First-principles data

In the lab, Sr2IrO4 (I41/acd) shows an ordered moment of 0.208 μB (tetragonal layered perovskite, single crystal, for Ir, 4 K, single-crystal neutron diffraction) and a saturation moment per atom of 0.02 μB (weak ferromagnetic net moment from canted spins). When Sr2IrO4 (I41/acd) is calculated with r²SCAN (remark: the magnetic order is undecided), the largest atomic magnetic moment is 0.47 μ_B, the spontaneous magnetization is 0.12 T, the magnitude of the spin polarization at the Fermi level is 81 % and the energetic preference for ferromagnetism over the lowest-lying alternative ordering is 0.0 meV per magnetic atom.
When AlHTe (P21/c) is calculated with PET-MAD, harmonic, on a structure that the potential relaxed and DFT didn't, the lowest Γ-point optical phonon frequency from a machine-learned potential (negative if imaginary) is 52 1/cm, the highest Γ-point phonon frequency without LO-TO splitting (machine-learning potential) is 1758 1/cm, the lowest vibrational wavenumber among modes that double the unit cell (machine-learned force field, negative when imaginary) is 18 1/cm, the most negative phonon frequency (MLIP, 0 if no imaginary modes) is 0 1/cm, the highest phonon wavenumber calculated with a machine-learning force field is 1800 1/cm and the ⟨ω_ph⟩ (ML potential) is 474 1/cm.
When Al₈Pd₂NiCoFe₄ (P4/mmm) is calculated with r²SCAN+rVV10, the net magnetization is 0.1 μB per atom.
We ran Boltzmann equation in PET-MAD, on a structure that the potential relaxed and DFT didn't on BeFeSi (Pnma) (temperature: 300) and found that its average lattice thermal conductivity at 300 K from the Boltzmann transport equation with a machine-learned potential is 26.51 W/(m K), its BTE-calculated κ_latt in the direction of easiest heat flow at 300 K (ML interatomic potential) is 28.65 W/(m K), its κ_L along the lowest-κ direction at 300 K (MLIP, BTE) is 23.32 W/(m K), its MLIP-based Boltzmann-transport lattice thermal conductivity anisotropy (highest/lowest direction) at 300 K is 1.23, its average lattice thermal conductivity without isotope scattering at 300 K from the Boltzmann transport equation with a machine-learned interatomic potential is 27.08 W/(m K) and its mean ratio of phonon linewidth to phonon frequency at 300 K from the Boltzmann equation with MLIP force constants is 0.50 %.
When Y4MnFe3O12 (P21/c) is calculated with HSE, the computed electronic band gap is 2.2 eV.
We ran r²SCAN on AlFe₃NbHf (R3m) and found that its net magnetization is 0.0 μB per atom.
When AgCuFeCrO4 (P2/m) is calculated with r²SCAN+U (remark: the magnetic order is undecided), the largest atomic magnetic moment is 3.94 μ_B, the spontaneous magnetization is 0.25 T and the energetic preference for ferromagnetism over the lowest-lying alternative ordering is -20 meV per magnetic atom.
We ran r²SCAN on NbCuSr₃N₄ (P1̄) (treated as non-magnetic) and found that its computed minimum vertical gap between the valence and conduction bands is 1.86 eV.
We ran HSE on Al₅Cd₆NaAs₄S₈ (R3m) and found that its computed minimum vertical gap between the valence and conduction bands is 2.15 eV.
When NiLi₂N (P3̄m1) (double counting: fixed, bands: r2scan, kelvin: 600) is calculated with r²SCAN+DMFT at 600 K with a fixed double counting, the magnetic-ion contribution to the states at the poorer edge of the DMFT gap (0 if there is no gap or a wide band sets it) is 0.00 %.
When CuPd₂V (I4/mmm) is calculated with r²SCAN, the shear modulus μ is 79 GPa and the elastic modulus (E) is 205 GPa.
We ran r²SCAN+rVV10 on CuInXeBr4 (R-3m) and found that its E_f is -0.6 eV atom⁻¹.